HgSO4 in Pmn21
functional: DFT (LDA)
volume per atom: 12.2 Å3/atom
measured: volume = 12.65 Å³/atom (diffraction)